{"formula": "Fe2SiO4", "sg": "Pnma", "xc": "BLYP", "magnetization M [Bohr magnetons per atom]": 0.56}
{"formula": "ilmenite NiTiO3", "sg": "R-3", "xc": "DFT-LDA", "remark": "in its own antiferromagnetic order", "magnetization M [Bohr magnetons per atom]": 0.00, "measured": "saturation moment per atom = 0.446 μB (in a saturating field, 1.5 K, pulsed-field magnetisation)"}
{"formula": "wurtzite CdS", "sg": "P63mc", "xc": "MACE-MPA-0 (a learned potential that was trained on PBE), at its own relaxed structure and not DFT's", "enthalpy of formation [eV/atom]": -0.64, "measured": "formation enthalpy = -161.9 kJ/mol (greenockite, 298.15 K)"}
{"formula": "gamma′-Ni3Al", "sg": "Pm-3m", "xc": "vdW-DF2", "lattice constant a [angstrom]": 3.644, "measured": "a = 3.57 Å (γ')"}
{"formula": "kagome Fe3Sn2", "xc": "rVV10", "vL [km s⁻¹]": 4.70, "transverse acoustic velocity [km s⁻¹]": 2.64, "ΘD [K]": 343}
{"formula": "OsAl2", "sg": "I4/mmm", "xc": "rev-vdW-DF2", "enthalpy of formation [eV/atom]": -0.54}
{"formula": "β-manganese monoboride", "xc": "vdW-DF2", "atomic volume [A^3/atom]": 8.7, "measured": "volume = 8.59 Å³/atom (300 K, diffraction)"}
{"formula": "zinc(II) selenide", "xc": "GGA-PBEsol", "remark": "without LO-TO splitting", "highest optical phonon frequency at Γ [cm^-1]": 209, "measured": "highest zone-centre phonon = 205 cm⁻¹ (zinc blende, powder, 300 K, Raman scattering)"}